Computed values

DFT-r2SCAN gives Hf$_5$TaN$_6$ (space group C2/m, No. 12) an ε′(633 nm) of -21 and an imaginary relative permittivity (2nk) at 633 nm of 5.2.
DFT-r2SCAN gives Li4TiTe3O12 (space group P2) a zz component of the Ti electric-field-gradient tensor in its principal axis system of -2.95 ×10²¹ V/m², a (V$_{xx}$ − V$_{yy}$)/V$_{zz}$ at the Ti site of 0.67, a magnitude of the Ti quadrupole coupling constant of 17.6 MHz and a max. NQR freq. (Ti) of 3.60 MHz.
r2SCAN+U+rVV10 gives KTl$_2$MnBr$_6$ (space group P$\bar{1}$, No. 2) a net magnetization of 0.14 T.
DFT-r2SCAN gives BaNi$_4$Sb$_{12}$ (space group Im$\bar{3}$, No. 204) a density of states at the Fermi level of 0.67 per eV per atom.
DFT-r2SCAN predicts that Ti$_2$Co$_3$Ge$_2$ (space group R3m, No. 160) has a reflectance at a wavelength of 450 nm of 54 %, a reflectance at a wavelength of 550 nm of 53 %, a reflectance at a wavelength of 633 nm of 53 % and a reflectance at a wavelength of 650 nm of 53 %.
DFT-r2SCAN gives U3NpOs2 (space group Cm) a formation energy per atom of -0.15 eV per atom.
DFT-r2SCAN gives CuAgAl2 (space group P4/mmm) a ħω_p (intraband, unscreened) of 7.82 eV, a lowest plasmon excitation energy of 15.58 eV, a localized surface plasmon resonance quality factor −ε$_1$/ε$_2$ at 633 nm of 1.2, a solar-weighted absorptance of an optically thick sample of 21 %, a visible light transmittance of a 10 nm film of 23 % and a width of the photon-energy range with hyperbolic dispersion of 0.00 eV.
DFT-r2SCAN predicts that double perovskite LiLa$_2$RuO$_6$ has a stiffness coefficient c$_{46}$ of 4.1 GPa.
DFT-r2SCAN gives Zn$_2$Ga$_6$Sn (space group P4/mmm, No. 123) a density of states at the Fermi level of 0.32 per eV per atom.
DFT-r2SCAN gives LaCuPuS$_4$ (space group P$\bar{1}$, No. 2) a net spin moment of 0.71 Bohr magnetons per atom.
r2SCAN+rVV10 predicts that BaTeO$_3$ (space group P2$_1$/c, No. 14) has a volume of 17.8 Å3/atom. In the lab, BaTeO3 (P21/m) shows a volume of 18.76 Å³/atom (diffraction).
DFT-r2SCAN predicts that Sr$_3$Pd$_2$O$_6$ (space group C2/c, No. 15) has an energy above the convex hull of 0.0 meV per atom, an E$_{coh}$ of 4.81 eV per atom and a crystallographic density D$_x$ of 6.12 g/cc.